Calculated properties

With r²SCAN, we obtain for LaAuN in P4/nmm a principal component of the electric field gradient at the gold site of -26.3 ×10²¹ V/m² and an Au quadrupolar asymmetry parameter ηQ of 0.00.
With r2SCAN + spin-orbit coupling, we obtain for Cr3Mn5 in Cmmm a magneto-crystalline anisotropy energy density K_MCA of 0.0027 MJ/m³ and a magneto-crystalline anisotropy energy E_MCA of 0.0002 meV per magnetic atom.
With r²SCAN, we obtain for V3PtC in R-3m a total magnetic moment per atom of 0.00 μB per atom.
Calculations on FeCrO4F in C2/c with r2SCAN + spin-orbit coupling yield a m_orb(Fe) for M ∥ [1 0 0.62] of 0.014 μ_B and a μ_orb of Fe (spins ∥ b) of 0.014 μ_B.
Calculations on Rb2 S3 Tc1 in C2/m with r2SCAN+rVV10 yield a mh at 8° to the (100) plane normal of 1.6 m_e and a hole effective mass at 8 degrees from the crystallographic c direction of 31 m_e.
With r²SCAN, we obtain for the 193Ir Mössbauer spectrum of Ca1 Ge2 Ir1 Y1 in C2/m a quadrupolar splitting for Ir of 3.32 mm/s, a principal component of the electric field gradient at the iridium site of 20.7 ×10²¹ V/m² and an Ir quadrupolar asymmetry parameter ηQ of 0.49.
Calculations on substitutional Ni on the Ti site (Ni_{Ti}) in bronze-phase TiO2 (site 4i at 0.1 0 0.21) with r2SCAN with HSE06 band edges yield an unpaired electron number in the q = +4 state of 2.
With HSE, we obtain for substitutional Ag on the Ta site (Ag_{Ta}) in amorphous tantalum-oxygen (28.6 at.% Ta and 71.4 at.% O) (remark: this method failed its lab check; a learned potential made the glass) a site-to-site standard deviation of the ε(-1/-2) transition level relative to the valence band maximum of 0.63 eV, a site-to-site standard deviation of the ε(-2/-3) transition level relative to the valence band maximum of 0.42 eV, a site-to-site standard deviation of the ε(-3/-4) transition level relative to the valence band maximum of 0.30 eV, a site-to-site standard deviation of the ε(-1/-3) transition level relative to the valence band maximum of 0.44 eV, a site-to-site standard deviation of the ε(-2/-4) transition level relative to the valence band maximum of 0.32 eV and a site-to-site standard deviation of the ε(-1/-4) transition level relative to the valence band maximum of 0.34 eV.
Calculations on the 193Ir Mössbauer spectrum of Ir2 Ni1 Ru2 in C2/c with r²SCAN yield a quadrupolar splitting for Ir of -0.36 mm/s, a principal component of the electric field gradient at the iridium site of -2.19 ×10²¹ V/m² and an Ir quadrupolar asymmetry parameter ηQ of 0.70.
With a learned potential, we obtain for a-As–Sb–Se (10 at.% As, 9 at.% Sb and 81 at.% Se) (remark: the network and its density may be an artifact of the potential) a mean coordination number of 2.207.
Calculations on B3 O6 Sb1 in C2 (at 300 K) with r²SCAN yield a percent 4-phonon contribution to τ⁻¹ of heat-carrying phonons of 6 and a percentage contribution of tunneling to thermal conductivity of 3.
With HSE, we obtain for a Ni interstitial defect (Ni_{i}) in amorphous niobium-oxygen (28.6 at.% Nb and 71.4 at.% O) (mean over sites) (remark: this method missed its lab check; a learned potential made the glass; only 1 of 6 sites gave a value) a vertical transition level (+3 → +4) relative to the valence band maximum of -0.45 eV and a vertical transition level (+3 → +4), depth below the conduction band minimum of 4.69 eV.
With r²SCAN, we obtain for V6PtAl5 in Immm a principal component of the electric field gradient at the platinum site of -21.5 ×10²¹ V/m² and a Pt quadrupolar asymmetry parameter ηQ of 0.34.
Calculations on O vacancy in Ti2O(PO4)2 in P-1 (site 2i at 0.13 0.78 0.98) with r2SCAN with HSE06 band edges yield an E_ZPL (hole capture, initial charge 0) of 2.67 eV, a Franck–Condon relaxation energy on hole trapping by the 0 charge state of 1.64 eV and a luminescence peak if a centre of charge 0 captures a hole radiatively of 1.03 eV.
With HSE06 + spin-orbit coupling, we obtain for mobile holes (h⁺) in B6 C1 in R-3m a 600 K Seebeck coefficient when doped to 1e+18 carriers per cubic centimeter of 3 μV/K, a 600 K Seebeck coefficient when doped to 1e+19 carriers per cubic centimeter of 29 μV/K, a 600 K Seebeck coefficient when doped to 1e+20 carriers per cubic centimeter of 216 μV/K and a 600 K Seebeck coefficient when doped to 1e+21 carriers per cubic centimeter of 165 μV/K.
Calculations on 1L-SnS2/1L-BiTeI with HSE06 with a spin-orbit shift yield a calculated energy gap of the bottom layer of 0.974 eV and a calculated energy gap of the top layer of 2.457 eV.
Calculations on B1 Br2 K1 O3 Zn2 in R32 (at 300 K) with r²SCAN yield a κph of 1.4 W/mK, a phonon thermal conductivity of the isotopically pure crystal of 1.4 W/mK, a lattice thermal conductivity at a grain size of 100 nm of 1.2 W/mK, a lattice thermal diffusivity αL of 0.96 mm²/s and an anharmonic phonon linewidth as a percentage of phonon frequency (weighted by heat capacity) of 3.3.
With r²SCAN, we obtain for Nb1 Ni1 Rh1 Ru1 in Pmmm a bulk modulus of 260 GPa.
With r²SCAN, we obtain for TaRhIr in P63/mmc a principal component of the electric field gradient at the iridium site of -14.3 ×10²¹ V/m², an Ir quadrupolar asymmetry parameter ηQ of 0.00, an abs(CQ) for Ir of 282 MHz and a max. NQR freq. (Ir) of 141 MHz.
Calculations on the a-Si0.8Ti0.2O2/1L-MoSe2 insulator-semiconductor interface with r2SCAN with hybrid band edges (remark: a learned potential made the glass; this method failed its lab check) yield an electron injection barrier of 1.491 eV.
Calculations on C18H28MnN6O2S2 in P-1 with r2SCAN + spin-orbit coupling yield a magneto-crystalline anisotropy energy density K_MCA of 0.0039 MJ/m³ and a magneto-crystalline anisotropy energy E_MCA of 0.013 meV per magnetic atom.
With r2SCAN + spin-orbit coupling, we obtain for Ge6 Mn6 Zn1 in P6/mmm a μ_orb of Mn (spins ∥ c) of 0.023 μ_B and an orbital magnetic moment of manganese with spins along the a axis of 0.018 μ_B.
Calculations on Al3 Au1 Ge2 Sr3 in P-62m with r²SCAN yield an abs(CQ) for Au of 9.23 MHz and a max. NQR freq. (Au) of 4.62 MHz.
With r²SCAN, we obtain for Co1 Ni1 Pt1 in Imm2 a principal component of the electric field gradient at the platinum site of -9.62 ×10²¹ V/m² and a Pt quadrupolar asymmetry parameter ηQ of 0.89.
Calculations on Mn1 Ta1 Te4 in P-3m1 with r2SCAN + spin-orbit coupling yield a magneto-crystalline anisotropy energy density K_MCA of -0.54 MJ/m³ and a magneto-crystalline anisotropy energy E_MCA of -0.56 meV per magnetic atom.
Calculations on a Te self-interstitial (Te_{i}) in Cd5 S4 Te1 in I-4m2 (in the growth that favours it most) with r2SCAN+rVV10 with HSE06 band edges yield a formation energy (charge +1, Fermi level at VBM) of 1.67 eV and a formation energy (charge 0, Fermi level at VBM) of 1.85 eV.
With r2SCAN with HSE06 band edges, we obtain for Nb on the Sc site (Nb_{Sc}) in monoclinic wolframite ScNbO4 an E_ZPL (hole capture, initial charge +1) of 3.96 eV, a Franck–Condon relaxation energy on hole trapping by the +1 charge state of 0.71 eV, an average vibrational quantum for hole capture by a center of charge +1 of 87 meV, a lower bound on the Huang–Rhys factor S for hole capture in charge state +1 of 8.2, a classical nonradiative hole-trapping barrier (defect charge +1 before capture) of 3.74 eV and a luminescence peak if a centre of charge +1 captures a hole radiatively of 3.26 eV.
Calculations on Cu1 La3 Se7 Sn1 in P63 with r2SCAN + spin-orbit coupling yield a Seebeck coefficient at zero doping and 900 K with 1/τ(E) ∝ DOS(E) of -295 μV/K.
Calculations on Cu1 Ga1 Se4 Sn1 in I-4 with r2SCAN+rVV10 and r2SCAN yield a hole effective mass including the polaron correction of 0.87 m_e.
Calculations on Ba2 Ge1 S5 Y1 in Cmc21 with r2SCAN + spin-orbit coupling (remark: The undoped crystal's own electrons and holes change the coefficient by 10 μV/K or more up to 10²¹ per cm³ at 300 K, up to 10²¹ at 600 K and up to 10²¹ at 900 K, and the second set's often at heavier doping and lower temperature too. Those values, of which some even have their sign reversed, hang on the overlap, and on giving electrons and holes the same relaxation time. r2SCAN can close a real gap) yield an intrinsic Scc(300 K) of 9 μV/K, an intrinsic Scc(600 K) of 19 μV/K and an intrinsic Scc(900 K) of 26 μV/K.
Calculations on Se2 Te1 in P-3m1 with r2SCAN + spin-orbit coupling (remark: The undoped crystal's own electrons and holes change the coefficient by 10 μV/K or more up to 10¹⁹ per cm³ at 300 K, up to 10²⁰ at 600 K and up to 10²⁰ at 900 K, and the second set's often at heavier doping and lower temperature too. Those values hang on the gap, and on giving electrons and holes the same relaxation time. r2SCAN usually makes a gap too narrow. HSE06 gives these bands a gap of 0.15 eV) yield an intrinsic Seebeck coefficient along the a axis at 300 K of -3 μV/K and an intrinsic Seebeck coefficient along the a axis at 900 K of 5 μV/K.
Measurements on Ag1 Ti2 (I4/mmm) find a formation enthalpy of -6.901 kJ/mol, or -0.02384 eV/atom (powder, direct synthesis calorimetry). With PBE0, we obtain for Ag1 Ti2 in I4/mmm an E_f of -0.02 eV atom⁻¹.